DFT results

[HSE06] AgPtSr2 [R3m]: density of states within about 0.2 eV of the Fermi level = 0.573 states/eV per atom
[r²SCAN] SrMg2Hg2 [I4/mmm], +2.4% biaxial strain in the (100) plane, other dimensions held: density of states within about 0.2 eV of the Fermi level = 0.540 states/eV per atom, energy relative to the unstrained cell = 8.388 meV/atom, mean in-plane stress, positive in tension = 1.996 GPa
[LDA] D022 Pd3V: density of states within about 0.2 eV of the Fermi level = 0.919 states/eV per atom, mean Fermi velocity = 2.722 10⁵ m/s, largest spin moment on one atom = 0.002 μB
[OFR2] diiron silicide [P-3m1], +0.8% uniaxial strain parallel to [0001]: density of states within about 0.2 eV of the Fermi level = 0.479 states/eV per atom, spin polarisation near the Fermi level = 74.10 %, largest spin moment on one atom = 2.581 μB
[PBEsol] AuAg [I41/amd], started as Fddd: density of states within about 0.2 eV of the Fermi level = 0.259 states/eV per atom, mean Fermi velocity = 12.22 10⁵ m/s, shear modulus (Hill average) = 34.08 GPa, Young's modulus (Hill average) = 94.86 GPa, elastic constant C11 = 173.0 GPa, elastic constant C12 = 127.4 GPa
[HSE06] MgNi4Si3Y2 [P-4m2], +1.5% biaxial strain parallel to (110): density of states within about 0.2 eV of the Fermi level = 0.403 states/eV per atom
[PBEsol] calcium peroxide [Fm-3m] (remark: doubtful: a missing or small moment may come from starting with too little spin, or none): density of states within about 0.2 eV of the Fermi level = 1.969 states/eV per atom, mean Fermi velocity = 2.151 10⁵ m/s, energy relative to the I4/mmm structure = 672.8 meV/atom
[r²SCAN] Ni2S3Se3V2 [Pm]: density of states within about 0.2 eV of the Fermi level = 0.575 states/eV per atom
[SCAN] Al4Au2Pd [R-3m]: density of states within about 0.2 eV of the Fermi level = 0.324 states/eV per atom
[HSE06] AuCu2Li [I-4m2]: density of states within about 0.2 eV of the Fermi level = 0.228 states/eV per atom, mean Fermi velocity = 11.67 10⁵ m/s
[SOGGA] NbFeGa5 [P4/mmm], on the lattice of ZrFeGa5: density of states within about 0.2 eV of the Fermi level = 0.510 states/eV per atom
[HSE06] Cd3OSi [Imma]: density of states within about 0.2 eV of the Fermi level = 0.110 states/eV per atom
[LDA (VWN)] BaAg2Si [P63/mmc]: density of states within about 0.2 eV of the Fermi level = 0.432 states/eV per atom
[PBEsol] hcp niobium: density of states within about 0.2 eV of the Fermi level = 1.335 states/eV per atom, mean Fermi velocity = 5.072 10⁵ m/s
[WC] rhombohedral bismuth, +0.75% shear deformation between [1-100] and [11-20] (remark: doubtful: the k-mesh, or the interpolation on it, may be too coarse): density of states within about 0.2 eV of the Fermi level = 0.119 states/eV per atom
[LDA] VMnFeSn [F-43m]: density of states within about 0.2 eV of the Fermi level = 0.269 states/eV per atom, mean Fermi velocity = 2.330 10⁵ m/s
[r²SCAN] Cs2F6KNi [Fm-3m]: density of states within about 0.2 eV of the Fermi level = 0.536 states/eV per atom, spin polarisation near the Fermi level = 100 %, largest spin moment on one atom = 0.952 μB
[r²SCAN] CCr2Ta [Cmmm]: density of states within about 0.2 eV of the Fermi level = 0.793 states/eV per atom, mean Fermi velocity = 2.511 10⁵ m/s
[r²SCAN] Ca2Cu2Mg3 [C2/m]: density of states within about 0.2 eV of the Fermi level = 0.454 states/eV per atom
[HSE06] Fe6Ni2PdPt [P4mm]: density of states within about 0.2 eV of the Fermi level = 0.401 states/eV per atom, spin polarisation near the Fermi level = -47.95 %, largest spin moment on one atom = 3.366 μB
[r2SCAN+rVV10] Ir2W [C2/m]: density of states within about 0.2 eV of the Fermi level = 0.728 states/eV per atom
[vdW-DF2] CFeGaLu2 [P4/mmm]: density of states within about 0.2 eV of the Fermi level = 0.689 states/eV per atom
[LDA] L21 AlCo2Nb, -1% uniaxial strain parallel to [001]: density of states within about 0.2 eV of the Fermi level = 0.741 states/eV per atom, mean Fermi velocity = 2.279 10⁵ m/s, spin polarisation near the Fermi level = 2.90 %, largest spin moment on one atom = 0.815 μB [observed: unstrained AlCo2Nb (Fm-3m): ordered moment 0.67 μB (for Co)]
[PBEsol] GeRh5 [C2/m], under an applied pressure of 6 GPa: density of states within about 0.2 eV of the Fermi level = 1.112 states/eV per atom